Calculated properties

Crystal; Space group; Case; Method; Result; experiment
Li7Mn4RhO12; No. 5; -; r2SCAN meta-GGA; net magnetic moment 0.6 μB per atom; -
Ti2Ru4IrAl3; No. 99; -2.4% (001) biaxial strain; DFT (PBEsol); volume 13 Å³ per atom; -
NaLuO2; No. 141; -; MACE-MPA-0 (machine-learned potential); lowest optical phonon at the zone centre (negative if imaginary) 94.94 cm⁻¹; -
cubic KTO; -; -1% (001) biaxial strain; rSCAN; volume 13 Å³ per atom; unstrained KTaO3 (Pm-3m): volume = 12.69 Å³/atom (298 K, diffraction)